DFT results

## MgZnO2 (P3m1), +3% uniaxial strain along [0001]
DFT (r2SCAN) results
remark: doubtful
hole mass (harmonic mean over directions): 0.877 m_e

## cubic CdTe
PBEsol0 results
theoretical smallest direct gap: 2.004 eV
experiment: band gap 1.56 eV (zincblende, 300 K)

## Na2HgO2 (I4/mmm)
DFT (r2SCAN) results
volume: 15 Å³/atom
experiment: volume 15.49 Å³/atom (diffraction)

## AuCu3-type YSn3
revPBE results
formation energy: -0.4 eV/atom
experiment: formation enthalpy -209.2 kJ/mol (calorimetry)